Calculated properties

Formula; Symmetry; System; Theory; Remark; Cell volume per atom [Å³/atom]; lab value
triclinic C3H5N9; P-1; +3% (001) biaxial strain; r2SCAN+D3(BJ); doubtful: the cell isn't fully relaxed; 9.9; unstrained C3H5N9 (P-1): volume 9.92 Å³/atom (150 K, diffraction)
tetragonal PdIr3Ce2Si4; P-4m2; -; HSEsol; doubtful; 17.0; -
monoclinic TaPd3TeSe7; Pm; -; rVV10; -; 22.9; -
tetragonal Pd12VTi2; I4/m; -; GGA-PBEsol; -; 14.5; -
monoclinic Bi4Ga2MgSrBa; Cm; -; SevenNet-l3i5 (machine-learned potential); -; 32.0; -
tetragonal SnPb4SeTe4; I4/mmm; -; SCAN+rVV10; -; 32.6; -
triclinic InSeO3F; P-1; -; r²SCAN; -; 14.3; -
tetragonal Al2PdCo2IrMn2; P-4m2; -; SevenNet-l3i5 (machine-learned potential); -; 13.1; -